According to DFT (PBEsol), a C-on-P substitution (CP) in Ga2AlN2P (P63mc) (1 in 6) has a density of states within about 0.4 eV of the Fermi energy of 0.061 states/eV per atom.
According to DFT-LDA, the neutral Ru vacancy (VRu) in RuPd7 (Fm-3m) (32-atom cell) has a density of states within about 0.4 eV of the Fermi energy of 1.667 states/eV per atom.
In experiments on undoped SrCuSF (P4/nmm), the band gap is 3.1 eV. According to WC, an As-on-S substitution (AsS) in SrCuSF (P4/nmm) (1 in 8) has a calculated widest band gap in the vicinity of the Fermi level of 1.449 eV and a calculated electronic gap between occupied and empty levels of 0.000 eV.
According to r2SCAN meta-GGA, a (110) film of Sc5GeS4 (about 12 Å thick ({210} on the underlying cubic axes), with Y for the outermost Sc) has a density of states within about 0.2 eV of the Fermi energy of 0.461 states/eV per atom.